ThPd₂Ge₂ (space group #139) was studied in r2SCAN meta-GGA, where its bulk modulus K equals 139 GPa.

BaBi₂V₄O₁₆ (space group #147) was studied in HSE06 hybrid DFT, where its calculated E_gap with SO coupling equals 2.96 eV.

Within r2SCAN meta-GGA, La₇YO₁₂(1 1 1̄) (space group #15) is found to have an ionisation energy of 4.93 eV.

CsCl-type CsBr (space group Pm-3m) was studied in HSE06 hybrid DFT, where its calculated smallest direct gap equals 5.78 eV. When it is measured, the band gap is 7.3 eV.

BaSc₆Ge₂N₄ (space group #123) was studied in r2SCAN meta-GGA, where its V/N equals 16.7 Å^3/atom.

Within r2SCAN meta-GGA, Y₃Ir₇Si₄ (space group #12) is found to have a bulk modulus K of 206 GPa.

graphitic zinc monoxide was studied in HSEsol, where its V/N equals 11.1 Å^3/atom. When ZnO (P63mc) is measured, the volume is 11.90 Å³/atom (293 K, diffraction).

Within r2SCAN meta-GGA, SrLa₂Sb₅Se₄S₈ (space group #1) is found to have a V/N of 26.6 Å^3/atom.

A Hᵢ center in AgCu₂TaS₄ (space group #111) was studied in the study of a defect (r2SCAN, against HSE06's band edges), where its mid-gap defect formation energy in the most favourable chemical-potential limit equals 2.22 eV.

Ni₄V₉O₂₇ (space group #1) was studied in r2SCAN+U (remark: the magnetic order is undecided), where its magnetic moment per atom equals 0.17 μB/atom.

Within r2SCAN+rVV10, MgHg₄S₅ (space group #82) is found to have a calculated energy band gap of 0.56 eV.

TlPbRu₂O₇(1 0 1) (space group #74) was studied in r2SCAN meta-GGA, where its surface energy per unit area equals 0.90 J/m2.

Co₁₈Ni₁₄IrCu₁₁ (space group #160) was studied in r2SCAN meta-GGA (remark: the magnetic order is undecided), where its magnetic moment per atom equals 0.97 μB/atom.

Within r2SCAN meta-GGA, the (100) surface of Li3Ti3V5Co8Si8 (space group Pmm2) (no spin) (remark: may be polar) is found to have a surface energy per unit area of 2.59 J/m2.

Within HSE06+D3, Re₈Te₈Se₈AtCl₃₁ (space group #1) is found to have a V/N of 26.8 Å^3/atom.

Within r2SCAN meta-GGA, Ba₂CaZrH₂O₄ (space group #123) is found to have a bulk modulus K of 93 GPa.

K₃W₃O₁₀ (space group #63) was studied in r2SCAN meta-GGA, where its G equals 64 GPa and its elastic modulus equals 161 GPa.

Li₄Mg₂₄Zn₈Hf₃O₄₀ (space group #1) was studied in r2SCAN meta-GGA, where its heat of formation equals -2.64 eV per atom.

CuTaS₃ (space group #62) was studied in r2SCAN meta-GGA, where its r2SCAN high-frequency relative permittivity equals 10.51.

The (0 0 1) facet of Al₁₅Sn₈O₂₈(PO₄) (space group #1) was studied in r2SCAN meta-GGA (remark: may be polar), where its surface energy per unit area equals 0.82 J/m2.

Sc₆Ni₁₂Pt₄Si₇ (space group #216) was studied in r2SCAN meta-GGA, where its heat of formation equals -0.84 eV per atom.

Within r2SCAN, with the LDA for the positron, MgSnI₄ (space group #164) (vacancy: Sn) is found to have a positron bulk lifetime τ_b of 308 ps and a fraction of the positron density within 2 Å of the Sn vacancy of 18 %.

Within r2SCAN meta-GGA, Y₂Zn₄HfO₄S₅(1 0 1) (space group #115) is found to have a surface energy per unit area of 1.00 J/m2.

Within r2SCAN meta-GGA, the (0 1 1) facet of TlCd₂O₂(BO₃) (space group #55) is found to have a surface energy per unit area of 0.91 J/m2.